[DFT-HSE06] La2MoO6 (C2/m): theoretical least direct gap = 2.66 eV; vs measured: La2MoO6 (I-42m): band gap 3.65 eV (powder, absorption edge from reflection spectrum)
[DFT-HSE06] GeN (No. 164): theoretical least direct gap = 1.86 eV
[HSE06+D3] VOF2 (No. 99): theoretical least direct gap = 3.79 eV, density = 3.20 g/cm³; vs measured: VOF2 (phase not stated): density 3.396 g/cm³ (293 K, pycnometry)
[DFT-HSE06] MgAl2SiN4 (No. 7): theoretical least direct gap = 5.47 eV
[r²SCAN+rVV10] CsSc(SeO3)2 (P63mc): theoretical least direct gap = 4.30 eV; vs measured: CsSc(SeO3)2 (Pnma): optical gap 5.2 eV (298 K, UV-vis diffuse reflectance)
[DFT-HSE06] NaLaO2 (Pmmn): theoretical least direct gap = 5.06 eV
[DFT-HSE06] Tl(PF6)Ar2 (No. 127): theoretical least direct gap = 7.30 eV
[DFT-HSE06] AgAuCl2 (No. 91): theoretical least direct gap = 2.65 eV
[DFT-HSE06] BaMnZnAs2 (No. 129): theoretical least direct gap = 0.65 eV
[DFT-HSE06] TlTi2F7 (I4/mmm): theoretical least direct gap = 3.62 eV
[HSE06+D3] BiInO3 (No. 33): theoretical least direct gap = 4.32 eV, density = 9.05 g/cm³
[DFT-HSE06] LiYZrO4 (P2/c): theoretical least direct gap = 6.26 eV
[DFT-HSE06] CaMgCu2As2 (No. 11): theoretical least direct gap = 0.75 eV
[DFT-HSE06] MnFe2S4 (No. 121): theoretical least direct gap = 2.00 eV
[DFT-HSE06] K4Fe3F12 (R-3m): theoretical least direct gap = 2.26 eV, density = 3.34 g/cm³, energy above competing phases = 7 meV/atom
[DFT-r2SCAN] Eu2H3Cl (No. 164): theoretical least direct gap = 0.48 eV